{"formula": "tetragonal ordered BaZr0.5Ti0.5O3", "sg": "P4mm, no. 99", "xc": "DFT (LDA)", "remark": "without LO-TO splitting", "highest-frequency Γ mode without LO–TO splitting [cm-1]": 717}
{"formula": "monoclinic TiSi2O6", "sg": "C2, no. 5", "case": "-1% biaxial strain in the (100) plane", "xc": "DFT-PBEsol", "d_max from Ti to its first coordination shell [Å]": 1.807, "out-of-plane strain normal to (100) [%]": 0.281}
{"formula": "CoPtCu2", "sg": "P4mm", "xc": "DFT-PBEsol", "magnetic moment [μB/atom]": 0.46}
{"formula": "trigonal SnSi5C6", "sg": "P3m1, no. 156", "case": "-4.5% uniaxial strain along [0001]", "xc": "DFT-PBEsol", "calculated minimum direct band gap [eV]": 2.228}
{"formula": "trigonal AlBNSb", "sg": "P3m1, no. 156", "xc": "rVV10", "DOS within ~0.2 eV of EF [states/eV per atom]": 0.180}
{"formula": "monoclinic ZrV3O8", "sg": "C2/m, no. 12", "case": "-3% uniaxial strain along [010], other dimensions held", "xc": "PET-OMat-S (machine-learned potential)", "E_strain [meV per atom]": 11.99, "σ_uniaxial (tensile > 0) [GPa]": -11.90}
{"formula": "rhombohedral ordered Ge2.5Si0.5N4", "sg": "R-3m, no. 166", "case": "-2% biaxial strain in the (10-10) plane", "xc": "HSE06@PBE", "calculated minimum direct band gap [eV]": 3.415}
{"formula": "La2ZnTiO6", "sg": "P4/mmm", "xc": "PET-OMat-S (machine-learned potential)", "remark": "without LO-TO splitting", "highest-frequency Γ mode without LO–TO splitting [cm-1]": 677}
{"formula": "monoclinic Ge2Sb2Se2Te3", "sg": "Cm, no. 8", "case": "+2.4% biaxial strain in the (001) plane", "xc": "DFT-PBEsol", "remark": "doubtful", "shortest center-to-vertex distance in the Sb coordination polyhedron [Å]": 2.879, "d_max from Sb to its first coordination shell [Å]": 3.128}
{"formula": "hexagonal AlN", "sg": "P63/mmc, no. 194", "xc": "MACE-MPA-0 (machine-learned potential)", "average volume per atom [Å³/atom]": 8.4, "measured": "AlN (P63mc): volume = 10.43 Å³/atom (diffraction)"}
{"formula": "TaNbC2", "sg": "P-6", "xc": "DFT-PBEsol", "DOS within ~0.4 eV of EF [states/eV per atom]": 0.536}
{"formula": "Co3Ni4Cu", "sg": "P3m1", "xc": "EAM (force field)", "C44 [GPa]": 55.89, "isotropic Poisson ratio (VRH)": 0.313, "isotropic aggregate VP [km/s]": 5.370, "polycrystalline transverse sound velocity [km/s]": 2.804, "elastic-constant Debye temperature TD [K]": 418.1}
{"formula": "YCd4BiO4", "sg": "P4/mmm", "xc": "hybrid DFT (HSE06)", "calculated bandgap [eV]": 0.00}
{"formula": "rutile GeO2", "case": "+1% uniaxial strain along [100]", "xc": "DFT-PBEsol", "εs": 14.1, "measured": "unstrained GeO2 (P42/mnm): static permittivity = 14.5 (single crystal, in the basal plane, infrared reflectance)"}
{"formula": "monoclinic CdP4", "sg": "P21/c, no. 14", "case": "+0.75% uniaxial strain along [001]", "xc": "SevenNet-0 (machine-learned potential)", "average volume per atom [Å³/atom]": 20.9, "measured": "unstrained CdP4 (P21/c): volume = 20.67 Å³/atom (diffraction)"}
{"formula": "monoclinic TaWMo2", "sg": "P2/m, no. 10", "case": "+2% biaxial strain in the (001) plane", "xc": "DFT-PBE", "average volume per atom [Å³/atom]": 16.8}
{"formula": "NbMo3", "sg": "Cmmm", "xc": "DFT-PBEsol", "wavenumber of the lowest-lying optical phonon at the Brillouin zone centre (negative if imaginary) [cm-1]": 109.0}
{"formula": "HfTiSi2", "sg": "Cmmm", "xc": "DFT-PBEsol", "remark": "doubtful: it includes the strain energy of another functional's geometry", "formation energy [eV/atom]": -0.56}
{"formula": "monoclinic In4Ga3As3Sb4", "sg": "Cm, no. 8", "case": "at 4.5 GPa", "xc": "DFT (r2SCAN)", "average volume per atom [Å³/atom]": 27.4}
{"formula": "rhombohedral ordered AlTe0.5Se0.5", "sg": "R3m, no. 160", "xc": "r²SCAN+rVV10", "harmonic mean of the directional hole effective masses [m0]": 0.417}
{"formula": "AgInBi", "sg": "Imm2", "xc": "DFT-PBEsol", "average volume per atom [Å³/atom]": 24.0}
{"formula": "rhombohedral SrHfP2", "sg": "R-3m, no. 166", "case": "at 1 GPa", "xc": "revPBE", "average volume per atom [Å³/atom]": 22.9}
{"formula": "monoclinic VW4Ge3Si7", "sg": "Cm, no. 8", "xc": "DFT-PBEsol", "lattice constant a [Å]": 19.86, "b-axis lattice constant [Å]": 4.552, "unit-cell parameter c [Å]": 4.564, "mass density [g/cm^3]": 9.725, "mean nearest-neighbor separation [Å]": 2.576, "β (conventional cell) [°]": 96.43}
{"formula": "orthorhombic CoPbH3", "sg": "Cmcm, no. 63", "case": "at 1 GPa", "xc": "DFT (r2SCAN)", "DOS within ~0.2 eV of EF [states/eV per atom]": 0.441}
{"formula": "monoclinic PbSc2ZrO6", "sg": "P21/c, no. 14", "xc": "hybrid DFT (HSE06)", "calculated bandgap [eV]": 1.46}
{"formula": "cubic BaCaYBiO6", "sg": "F-43m, no. 216", "xc": "MACE-MPA-0 (machine-learned potential)", "average volume per atom [Å³/atom]": 16.1}
{"formula": "tetragonal PdPtNi6", "sg": "P4/mmm, no. 123", "xc": "PET-OMat-S (machine-learned potential)", "average volume per atom [Å³/atom]": 12.1}
{"formula": "RhPtAl2", "sg": "C2/m", "xc": "DFT-PBEsol", "wavenumber of the lowest-lying optical phonon at the Brillouin zone centre (negative if imaginary) [cm-1]": 115.0}
{"formula": "rhombohedral ordered Hf0.4Zr0.6O2", "sg": "R-3m, no. 166", "case": "at 6 GPa", "xc": "DFT-PBEsol", "average electron effective mass [m0]": 0.82}
{"formula": "cubic ordered CuZnAs0.25P0.75", "sg": "P-43m, no. 215", "case": "+1.5% biaxial strain in the (001) plane", "xc": "r²SCAN+rVV10", "DOS within ~0.4 eV of EF [states/eV per atom]": 0.060, "average in-plane normal stress (+ tensile, − compressive) [GPa]": 1.437}
{"formula": "FeSe", "case": "2D form, +2% uniaxial strain along a shortest lattice vector", "xc": "DFT-PBE", "remark": "doubtful", "electron work function [eV]": 4.39}
{"formula": "cubic CuV2S4", "sg": "Fd-3m, no. 227", "xc": "HSEsol", "maximum site-projected spin moment [Bohr magnetons]": 1.580}